Simulation summary

Calculations on Gd1 N1 Sc2 Zn1 (P4/mmm, No. 123) (under 10 GPa) with MACE-MPA-0 (machine-learned potential) yield an atomic volume of 17.2 A^3/atom. Calculations on Ag1 Sc1 Te2 (I-42d, No. 122) with GGA-PBEsol yield an atomic volume of 32.7 A^3/atom. Calculations on Ag1 Cu1 O8 Sr2 Y2 (Amm2, No. 38) with GGA-PBEsol yield an atomic volume of 12.9 A^3/atom. Calculations on Cu1 Pd1 Sc2 (P4/mmm, No. 123) with MS-PBEl yield an atomic volume of 17.7 A^3/atom. Calculations on DyCoAl2 (Cmcm) with GGA-PBEsol yield an atomic volume of 16.9 A^3/atom. With GGA-PBEsol, we obtain for WCo5 (Cmmm) (-1.2% biaxial strain in the (001) plane) an atomic volume of 10.8 A^3/atom. Calculations on Pb4SSeTe2 (Cmmm) with GGA-PBEsol yield an atomic volume of 30.4 A^3/atom. With r²SCAN, we obtain for Se3 V2 (R-3c, No. 167) (remark: not the ground state; doubtful) an atomic volume of 18.5 A^3/atom. Calculations on Au8 Hf1 Ti1 Zn6 (Cmmm, No. 65) with GGA-PBEsol yield an atomic volume of 15.9 A^3/atom. With WC, we obtain for Ca1 F6 Mn1 (P312, No. 149) an atomic volume of 13.5 A^3/atom. Calculations on Mo1 Re2 Se4 Te2 (P3m1, No. 156) with rVV10 yield an atomic volume of 24.1 A^3/atom. Calculations on Al2 In1 N4 Sc1 (I-4m2, No. 119) with HSE yield an atomic volume of 10.2 A^3/atom. As measured, C10H2F4O2S (P-1) has a volume of 11.88 Å³/atom (120 K, diffraction). With r²SCAN+D3(BJ), we obtain for C10H2F4O2S (P-1) an atomic volume of 11.6 A^3/atom. As measured, C6 F4 I2 (P21/c) at ambient pressure has a volume of 17.39 Å³/atom (180 K, diffraction). Calculations on C6 F4 I2 (P21/c, No. 14) (under 2 GPa) with r²SCAN+D3(BJ) yield an atomic volume of 15.6 A^3/atom. With r²SCAN, we obtain for Ba3Sr3Zn2CdGe3 (Imm2) an atomic volume of 31.4 A^3/atom. With PET-MAD-S 1.6 (machine-learned potential), we obtain for cubic antiperovskite Sr3SnO an atomic volume of 27.4 A^3/atom. Calculations on Mo1 Nb2 S8 Ta1 (Pmm2, No. 25) with rev-vdW-DF2 yield an atomic volume of 19.0 A^3/atom. With PET-OMat-S (machine-learned potential), we obtain for Ba1 Ga2 Hg1 Pt1 (I-4m2, No. 119) an atomic volume of 23.9 A^3/atom. With HSE, we obtain for Cr1 Mg2 N4 Ta1 (P2/m, No. 10) (+1.5% [100] uniaxial strain) an atomic volume of 10.0 A^3/atom. With PET-OMat-S (machine-learned potential), we obtain for Y2Mn3RuSi4 (P-4m2) an atomic volume of 16.0 A^3/atom. Calculations on Cd5 La2 Zn3 (C2, No. 5) with MACE-MPA-0 (machine-learned potential) yield an atomic volume of 24.0 A^3/atom. Calculations on Co1 Fe2 Ge1 (P4/mmm, No. 123) with r²SCAN (remark: doubtful) yield an atomic volume of 12.2 A^3/atom. With r²SCAN, we obtain for Nb1 Pd12 Sb2 Zr1 (I4/mmm, No. 139) (+1.6% [100] uniaxial strain) an atomic volume of 16.0 A^3/atom. When unstrained Na2Al2As3 (P21/c) is measured, the volume is 22.70 Å³/atom (diffraction). Calculations on Na2Al2As3 (P21/c) (-2.4% biaxial strain in the (010) plane) with r²SCAN yield an atomic volume of 21.9 A^3/atom. With r²SCAN, we obtain for Cu1 O1 Sc1 Se1 (R-3m, No. 166) an atomic volume of 14.9 A^3/atom. Calculations on CoIn2TiO6 (R3) with r²SCAN yield an atomic volume of 11.5 A^3/atom. With SevenNet-l3i5 (machine-learned potential), we obtain for Ge1 Hf3 O1 (Cmcm, No. 63) an atomic volume of 16.5 A^3/atom. Calculations on K1 Li1 Pb2 S3 (Cm, No. 8) with HSE yield an atomic volume of 32.0 A^3/atom. With PET-MAD-S 1.6 (machine-learned potential), we obtain for Fe1 V15 (Cmmm, No. 65) (under 4 GPa) an atomic volume of 12.8 A^3/atom. With GGA-PBEsol, we obtain for Ag5 Ni1 Pt4 (Pmmm, No. 47) an atomic volume of 15.3 A^3/atom. Calculations on Hf4 N5 (C2/m, No. 12) with MACE-MPA-0 (machine-learned potential) yield an atomic volume of 12.8 A^3/atom. Calculations on Al1 C2 Ta5 (P-6m2, No. 187) with r²SCAN yield an atomic volume of 14.7 A^3/atom.